Simulation summary

Cu₅Si in C2/m, monoclinic
functional: WC
electronic DOS in a window of about ±0.2 eV centered on the Fermi energy: 0.284 states/eV per atom

ZrGeO₄ in Cmmm, orthorhombic
functional: SevenNet-0 (machine-learned potential)
remark: without LO-TO splitting
maximum zone-center phonon frequency (no LO-TO splitting): 750 cm-1
observed: ZrGeO4 (I41/a): highest zone-centre phonon = 802 cm⁻¹ (powder, Raman spectroscopy)

NiZr₄N₅ in I4/m, tetragonal
functional: r²SCAN+rVV10
cell volume per atom: 11.6 A^3/atom

Ca₃SnF₂ in Cmcm, orthorhombic, at a pressure of 2 GPa
functional: SevenNet-l3i5 (machine-learned potential)
cell volume per atom: 21.9 A^3/atom

C₃₄H₂₀F₄O₂ in P-1, triclinic
functional: PBEsol+D3(BJ)
remark: doubtful
m_e*: 3.02 mₑ

B2 TiRu in Pm-3m, cubic, uniaxial [111] strain of -1.5%
functional: SCAN+rVV10
cell volume per atom: 14.2 A^3/atom
observed: unstrained TiRu (Pm-3m): volume = 14.42 Å³/atom (diffraction)

Mo₁₅Sn₂Se₁₉ in R-3c, rhombohedral, biaxially strained by -3% in the (0001) plane
functional: r²SCAN+rVV10
strain energy per atom: 8.228 meV per atom
mean biaxial stress (tension positive): -2.071 GPa

TaPd₂Ni in I4/mmm, tetragonal
functional: DFT (PBEsol)
electronic DOS in a window of about ±0.2 eV centered on the Fermi energy: 0.389 states/eV per atom
⟨v_F⟩: 4.642 10⁵ m/s
polycrystalline shear modulus in the Voigt-Reuss-Hill approximation: 103.6 GPa
aggregate Young's modulus Y (VRH): 271.9 GPa
elastic tensor component C11: 326.2 GPa
elastic tensor component C12: 216.8 GPa

Co2PdGeSi2 in P4/mmm, at 3 GPa
functional: r2SCAN meta-GGA
reflectance (589 nm): 52.90 %
refractive index n (λ = 589 nm): 2.526
extinction coefficient κ (λ = 589 nm): 3.003
refractive index n (λ = 193 nm): 2.557
extinction coefficient κ (λ = 193 nm): 2.748

LiCo3C in Pm-3m
functional: SevenNet-l3i5 (machine-learned potential)
compression modulus: 167 GPa

Ni7Ga in I4/mmm
functional: r2SCAN meta-GGA
remark: doubtful
cell volume per atom: 10.8 A^3/atom

RuAl₂ in I4/mmm, tetragonal
functional: SCAN
cell volume per atom: 13.5 A^3/atom

Cu₃Sn in P6₃/mmc, hexagonal, biaxially strained by +1.2% in the (11-20) plane
functional: DFT (PBEsol)
cell volume per atom: 14.0 A^3/atom
observed: unstrained Cu3Sn (Cmcm): volume = 14.29 Å³/atom (293 K, diffraction)

KPuCO₅ in P6₃/mmc, hexagonal
functional: DFT (PBEsol)
softest optical mode frequency at q = 0 (negative if unstable): 42.78 cm-1

Ni₆AgAl₂ in Fmmm, orthorhombic
functional: PET-OMat-S (machine-learned potential)
cell volume per atom: 12.0 A^3/atom

Ta2CrFeRu2 in C2/m, +4.5% uniaxial strain along [100]
functional: MACE-MPA-0 (machine-learned potential)
cell volume per atom: 14.8 A^3/atom